First-principles data

Q: What does PET-OMat-S (machine-learned potential) give for MgCd2Sn2Se5 (R3m)?
A: The volume per atom is 25 Å3/atom.

As measured, ZrIr3 (Pm-3m) has a volume of 15.33 Å³/atom (diffraction).
Task: estimate the r2SCAN result for L12 ZrIr3.
Answer: volume per atom 15 Å3/atom

Q: What does HSE06 give for Ca2RhPt3 (R-3m) (+2.25% shear strain between [1-100] and [0001]) (remark: without LO-TO splitting)?
A: The highest optical phonon frequency at Γ is 238 cm-1.

Q: What does PBEsol give for Zn2Ga2O5 (R3m) (remark: doubtful)?
A: The static dielectric constant is 13.

Task: estimate the N12 result for Hg2SnGeP4 (#82).
Answer: softest optical mode frequency at q = 0 (negative if unstable) 41.94 cm-1

Q: What does HSE06 give for CsKLi2ZrTe4 (P2) (on the lattice of CsKLi2ZrSe4)?
A: The theoretical energy band gap is 2.0 eV.

Q: What does PBEsol give for K2Pd2PtTe4 (#12) (remark: doubtful: the gap is so narrow that the bands may be inverted)?
A: The conduction-band effective mass is 0.39 m₀.

Q: What does LDA give for GaAl3N3Sb (#8) (remark: doubtful: it includes the strain energy of another functional's geometry)?
A: The E_f is -0.7 eV/atom.

Q: What does r2SCAN give for ordered Sn0.6Ge0.4 (#44) (P = 0.5 GPa)?
A: The softest optical mode frequency at q = 0 (negative if unstable) is 38.22 cm-1.

Q: What does PBEsol give for CdHgZnTe3 (Pmm2)?
A: The softest optical mode frequency at q = 0 (negative if unstable) is 22.11 cm-1, the direction-averaged lattice contribution to the thermal conductivity at room temperature is 1.945 W/(m·K) and the Tr(κL)/3 at room temperature with zero isotopic mass variance is 1.956 W/(m·K).

Task: estimate the PBEsol result for ordered Ga0.5Al0.5N (#59) (P = 2 GPa).
Answer: volume per atom 9 Å3/atom

Q: What does r2SCAN+D3(BJ) give for NaScBi2O6 (#146) (+3% biaxial strain in (0001), no Poisson relaxation) (remark: doubtful)?
A: The ⟨ε∞⟩ is 6.198 and the directionally averaged long-wavelength refractive index is 2.490.

Q: What does rVV10 give for Ti2SSeTe2 (Pm)?
A: The E_f is -1.0 eV/atom.

Task: estimate the r2SCAN+D3(BJ)-ATM result for wurtsalt ZnZrN2.
Answer: volume per atom 12 Å3/atom

Q: What does PBEsol give for Li4Ba2Ca2SbAs3 (#8) (remark: doubtful: it relaxed to a cell whose proportions differ from the given one's by over 8%)?
A: The polycrystalline P-wave velocity is 4.435 km s⁻¹, the polycrystalline transverse sound velocity is 2.729 km s⁻¹ and the elastic-constant Debye temperature TD is 311.3 K.

Task: estimate the PBEsol result for VMn2Al (#225) (remark: doubtful; without LO-TO splitting).
Answer: highest optical phonon frequency at Γ 384 cm-1

Task: estimate the r2SCAN result for Ba2CN2Br2 (#12) ((001)-plane biaxial strain: -1.5%).
Answer: elastic strain energy 1.686 meV atom⁻¹ and half-trace of the in-plane stress tensor (compression negative) -0.678 GPa

Task: estimate the PET-OMat-S (machine-learned potential) result for Li4NCl (#166) (+1% biaxial strain in (0001), no Poisson relaxation).
Answer: elastic strain energy 0.892 meV atom⁻¹ and half-trace of the in-plane stress tensor (compression negative) 1.100 GPa

Q: What does r2SCAN give for ZrTa3Cr8 (P-4m2)?
A: The softest optical mode frequency at q = 0 (negative if unstable) is 114.5 cm-1.

In experiments on YTaO4 (C2/c), the band gap is 5.0 eV (transmittance).
Task: estimate the PBEsol result for M'-YTaO4 (#13).
Answer: theoretical minimum vertical band gap 4.447 eV

Q: What does PBEsol give for CdZn3SeTe3 (#160)?
A: The bulk modulus B0 is 50 GPa.

Task: estimate the HISS result for Nb2GaSb3 (#115) (remark: without LO-TO splitting).
Answer: highest optical phonon frequency at Γ 264 cm-1

Q: What does PBEsol give for Y2Cu3Si (R-3m)?
A: The in-plane ρ0 × λ (⊥ c) is 16.03 10⁻¹⁶ Ω m², the ρλ along the c-axis is 12.70 10⁻¹⁶ Ω m², the ν (Hill average) is 0.282, the polycrystalline P-wave velocity is 5.111 km s⁻¹, the polycrystalline transverse sound velocity is 2.815 km s⁻¹ and the elastic-constant Debye temperature TD is 368.5 K.

Q: What does r2SCAN give for Y6AlGaN2 (#225) ([110]–[001] shear strain: +4.5%)?
A: The near-Fermi-level density of states (DOS, window half-width ≈ 0.2 eV) is 0.383 states/eV per atom, the elastic strain energy is 9.275 meV atom⁻¹ and the shear stress is 3.062 GPa.

Q: What does PET-MAD-S 1.6 (machine-learned potential) give for YHfAg (P21/m)?
A: The highest phonon frequency at q = 0 for the cell used in the calculation is 177.4 cm-1.

Q: What does r2SCAN+rVV10 give for GeNb3C3Sn (#25) ((001)-plane biaxial strain: +1%)?
A: The volume per atom is 17 Å3/atom.

Task: estimate the PBEsol result for ordered CdS0.75Te0.25 (#156).
Answer: bulk modulus B0 54 GPa

Q: What does r2SCAN give for Ag2CuAuGa8 (#139)?
A: The volume per atom is 18 Å3/atom.

Experimentally, unstrained MnNi3 (Pm-3m) has a volume of 11.60 Å³/atom (diffraction).
Q: What does optB88-vdW give for Cu3Au-type MnNi3 (uniaxial strain ∥ [110]: +2%)?
A: The volume per atom is 11 Å3/atom.

Task: estimate the MACE-MPA-0 (machine-learned potential) result for CuTlO2 (R-3m) (remark: without LO-TO splitting).
Answer: highest optical phonon frequency at Γ 515 cm-1

Q: What does PBEsol give for K3Au3P2 (#166) (remark: doubtful)?
A: The conduction-band effective mass is 0.27 m₀.

Task: estimate the PBEsol result for La2NSeF (#12).
Answer: E_f -2.4 eV/atom